Calculated properties

When Th2Cu (space group I4/mcm, tetragonal) is calculated with DFT (PBEsol), the density ρ is 12.00 g/cc, the decomposition energy ΔEd (compound minus competing phases) is 9 meV atom⁻¹ and the density of states at the Fermi level is 1.16 per eV per atom. As measured, TiSi (orthorhombic, Pnma) has a formation enthalpy of -39.2 kcal/mol, or -0.85 eV/atom. We ran DFT (r2SCAN) on titanium monosilicide (TiSi) (space group Cmcm, orthorhombic) and found that its ΔEf is -0.79 eV atom⁻¹. Experimentally, NiTa2O6 (P42/mnm) has an ordered moment of 1.93 μB (for Ni, at 2 K, by neutron diffraction, on a powder). When trirutile nickel tantalate is calculated with r²SCAN+U, the maximum atomic magnetic moment μ_max is 1.71 μ_B, the Js is 0.00 T and the FM stabilisation energy against the most favourable competing order is -4 meV per magnetic atom. When the (010) surface of CALYO (CaYAlO4) (space group Cmcm, orthorhombic) is calculated with DFT (r2SCAN), the surface energy is 1.34 J/m2. When magnesium zirconate (MgZrO3) (space group R3c, rhombohedral) is calculated with HSE06 (on a learned potential's structures, which DFT didn't relax again where its forces were small, with any size correction from that potential's own relaxations, and in HSE06's lattice), the HSE06 hydrogen interstitial migration energy for three-dimensional diffusion is 0.729 eV. We ran the study of a defect (r²SCAN, against HSE06's band edges) on N on O's site in SrO2 (space group I4/mmm) and found that its mid-gap defect formation energy in the most favourable chemical-potential limit is 2.77 eV. We ran hybrid DFT (HSE06) on Na3Ni2SbO6 (space group C2/m, monoclinic) and found that its theoretical band gap Eg is 4.12 eV. We ran DFT (r2SCAN) on Cu3GeO4 (space group Pmn21) and found that its ΔEf is -0.95 eV atom⁻¹. We ran r²SCAN+rVV10 on CsOsRe2Se4Cl3 (space group Cc, monoclinic) and found that its net spin moment is 0.00 Bohr magnetons per atom. When InGaBi2 (space group I-42d, tetragonal) is calculated with DFT (r2SCAN), the density ρ is 7.12 g/cc, the decomposition energy ΔEd (compound minus competing phases) is 5 meV atom⁻¹, the cohesive energy is 2.50 eV atom⁻¹ and the density of states at the Fermi level is 0.04 per eV per atom. When the (10-10) surface of Ti4GaAlN2 (space group P-6m2, hexagonal) is calculated with RPBE, the *OH adsorption energy ΔE from RPBE is -1.49 eV, the RPBE adsorption energy of Cl is -1.83 eV and the ΔE_Cl* − ΔE_OH* from RPBE is -0.339 eV. When L12 ScGa3 (space group Pm-3m, cubic) is calculated with DFT (LDA), the elastic shear modulus is 47 GPa and the Young's modulus E is 121 GPa. When the (010) surface of Sc2V2O7 (space group C2/m, monoclinic) (on: cation) is calculated with r²SCAN+U (remark: with the H2O split), the E_ads(H2O) on a metal or metalloid ion is -2.01 eV and the H2O adsorption energy minus NH3 adsorption energy on a metal/metalloid cation is -0.55 eV. When IrTaO4 (space group Cmmm) is calculated with DFT (r2SCAN), the ΔEf is -2.02 eV atom⁻¹. We ran DFT (r2SCAN) on Ti3Si (space group P4_2/n, tetragonal) (spin-restricted) and found that its cell volume per atom is 16.2 Å3/atom. When Pb2Bi2Se5 (space group P-3m1, trigonal) (start: r²SCAN) is calculated with GW (G0W0@r²SCAN), the theoretical band gap Eg is 0.77 eV. We ran DFT (r2SCAN) on the (101) surface of AuGaTe (space group P2_1/c, monoclinic) and found that its surface energy is 0.34 J/m2. When MgGaAlTe4 (space group I-4, tetragonal) is calculated with DFT (r2SCAN), the net spin moment is 0.00 Bohr magnetons per atom. When Sc3TiO6 (space group Ia-3, cubic) is calculated with DFT (r2SCAN), the cell volume per atom is 11.6 Å3/atom. When Sc4SeS4 (space group I4/m, tetragonal) is calculated with DFT (r2SCAN), the area-averaged γ of the equilibrium crystal shape (ECS) is 0.58 J/m2, the percentage of total facet area from the dominant form in the equilibrium morphology is 62 %, the flatness of the equilibrium crystal shape is 1.219, the Wulff shape elongation is 1, the particle sphericity from the Wulff construction is 0.80 and the formation energy ΔEf for a 5 nm crystallite is -2.044 eV atom⁻¹. We ran DFT (r2SCAN) on Zr4Al3 (space group P6/mmm, hexagonal) and found that its mean E_vac for a set of vacancies is 2.32 eV. When TlNbOI4 (space group C2, monoclinic) is calculated with hybrid DFT (HSE06), the theoretical band gap Eg is 0.94 eV. When YCr(BO3)2 (space group R-3, rhombohedral) (gap: HSE06, wavelength: 589, thickness: 500) is calculated with an independent-particle absorption spectrum (r²SCAN+U, shifted to HSE06's gap), the theoretical optical absorption edge minus bandgap is 0.30 eV, the refractive index n (λ = 589 nm) is 1.86 and the birefringence at a wavelength of 589 nm is 0.081. When Ni2Ir (space group I4/mmm) is calculated with DFT (r2SCAN), the B0 is 248 GPa. We ran DFT (r2SCAN) on H at an interstitial site in V12Al3C8 (space group P6_3/mcm, hexagonal) and found that its binding energy Eb of one inserted H atom is 0.26 eV, its relaxation volume of one H interstitial is 0.1 Å³ and its change in total magnetic moment of the cell on adding one H atom is 0.00 μ_B. We ran DFT (r2SCAN) on the (111) surface of GaAl3 (space group Pm-3m, cubic) and found that its F adsorption energy (r2SCAN) is -1.505 eV. When the (001) surface of WMo2 (space group Fmmm, orthorhombic) is calculated with RPBE (remark: on (001), with the saddle 0.47 eV below the gas), the dissociative adsorption barrier of gas-phase CO (RPBE) is 0.00 eV. When LaAgO2 (space group R-3m, rhombohedral) is calculated with DFT (r2SCAN), the cell volume per atom is 19.4 Å3/atom. We ran band alignment in G0W0 (on r²SCAN's bands) on the (0001) surface of InGeSe (space group R-3m, rhombohedral) and found that its electron affinity χ at the G_0W_0 level is 5.03 eV, its E_CBM − E(H⁺/H₂) at pH 7 (G0W0, vacuum energy scale) is -1.00 eV, its G0W0 driving force for oxygen evolution at pH 7 is 0.57 eV and its lesser of the water reduction and oxidation margins at pH 7 from G_0W_0 band edges of the most stable face is -1.00 eV. We ran RPBE on the (0001) surface of Bi2GeTe4 (space group R-3m, rhombohedral) and found that its RPBE adsorption energy of H is 1.34 eV. We ran DFT (r2SCAN) on Zr2TaGe2 (space group P4/mbm, tetragonal) and found that its density ρ is 9.20 g/cc, its decomposition energy ΔEd (compound minus competing phases) is 19 meV atom⁻¹, its cohesive energy is 6.21 eV atom⁻¹ and its density of states at the Fermi level is 0.35 per eV per atom. We ran r²SCAN+U on wolframite-type NiMoO4 (space group P2/c) and found that its density ρ is 5.69 g/cc and its decomposition energy ΔEd (compound minus competing phases) is -65 meV atom⁻¹.